Formula; Space group; Case; Theory; Remark; Result; experiment
monoclinic Ba₂ZnO₃; C2/c; -; HSE06; -; computed bandgap energy 4.44 eV; -
orthorhombic Cd₈SeTe₇; Pmm2; -; LDA; doubtful: it includes the strain energy of another functional's geometry; ΔHf -0.29 eV atom⁻¹; -
trigonal ZrMoS₄; P-3m1; sulfur-site bromine (site 4 of 4), site fraction 1/32; BEEF-vdW; -; electronic density of states near the Fermi level (within about 0.4 eV) 0.357 states/eV per atom; -
Y3PTe2; -; (10-10) film, about 11 Å thick (on the ordered crystal's own axes), with S for the outermost Te; MVS; -; electronic density of states near the Fermi level (within about 0.2 eV) 0.505 states/eV per atom; -
orthorhombic Cu₄Sn₃Bi; Pmm2; -; PBEsol; -; electronic density of states near the Fermi level (within about 0.4 eV) 0.369 states/eV per atom; -
tetragonal Al₂GeSe; I-42d; -; PET-OMAD-S+D3(BJ) (machine-learned potential); -; B0 62 GPa; -
tetragonal PtPd₄Cu₄; I4/mmm; -; r2SCAN+SOC; -; electronic density of states near the Fermi level (within about 0.2 eV) 0.734 states/eV per atom; -
orthorhombic Ga₂BiSbO₈; Cmmm; -; PBEsol+D3(BJ); doubtful: it includes the strain energy of another functional's geometry; ΔHf -1.38 eV atom⁻¹; -
Ca3Pt7Al2; C2/m; -; HSE06; -; electronic density of states near the Fermi level (within about 0.4 eV) 0.312 states/eV per atom; -
MgZnSe2; Cm; -; HSE06; -; harmonic average of the effective mass of holes over crystal directions 0.405 m₀; -
Au; R-3m; neutral Au vacancy, 27-atom cell, from the pure elements; HSE06+D3(BJ); doubtful: it includes the strain energy of another functional's geometry; defect formation energy 1.27 eV; "Au (Fm-3m): vacancy formation energy 0.98 eV (single vacancy; centre of several quenching determinations)"
galena (PbS); Fm-3m; Sb substituting for S, 12.5% Sb; r2SCAN+rVV10; -; computed energy gap between occupied and unoccupied states 0.000 eV; -
Sr4Al3Ga3; Amm2; -; SG4; -; electronic density of states near the Fermi level (within about 0.4 eV) 0.646 states/eV per atom; -
Ta2VPd9; P4/mmm; neutral N interstitial, 24-atom cell; r2SCAN; not the ground state; maximum host-atom displacement 0.257 angstrom; -
hexagonal VRh₃; P6₃/mmc; neutral rhodium vacancy, cell size N_atoms = 24; r2SCAN; -; electronic density of states near the Fermi level (within about 0.4 eV) 0.813 states/eV per atom; -
hexagonal Ta₂NbMoSe₈; P-6m2; neutral molybdenum-on-tantalum antisite defect, cell size N_atoms = 36; rVV10; -; electronic density of states near the Fermi level (within about 0.4 eV) 0.559 states/eV per atom; -
orthorhombic Ir₆CoGa₅; Immm; -; LDA; -; "electronic density of states near the Fermi level (within about 0.4 eV) 0.600 states/eV per atom; spin polarization ratio near the Fermi energy -44.03 %; maximum site-projected spin moment 1.617 μB"; -
famatinite-type InGa₃N₄; -; neutral fluorine interstitial, cell size N_atoms = 32; TASK; -; "computed largest eigenvalue gap in the neighborhood of the Fermi level 2.010 eV; computed energy gap between occupied and unoccupied states 0.000 eV"; InGa3N4 (alloy, P63mc): band gap 2.55 eV (film, 105 nm, 295 K, optical transmission)
HfS2Br2; C2/m; sheet, 2 layers; HSE12; -; computed bandgap energy 3.00 eV; -
(101) tetragonal Ba₂Sr₂Zn surface; I4/mmm; thickness t = 12.1 Å; HSE06; -; computed bandgap energy 0.00 eV; -
(101) tetragonal NaPoSe₂ surface; I4₁/amd; thickness t = 10.7 Å; HSE06; -; vacuum work function 4.00 eV; -
Nb5Mo4Fe; P4/mmm; (101) surface, 9.3 Å film; r2SCAN; -; computed bandgap energy 0.00 eV; -
orthorhombic IrCuAl₂; Cmme; neutral aluminum vacancy (14-fold site), 32-atom host supercell, chemical potentials taken from the elemental phases; PBEsol; -; defect formation energy 2.90 eV; -
rhombohedral SnSb₂Te₄; R-3m; antimony-site cadmium, site fraction 1/8; optB88-vdW; doubtful: it includes the strain energy of another functional's geometry; substitution energy E_sub -0.24 eV; -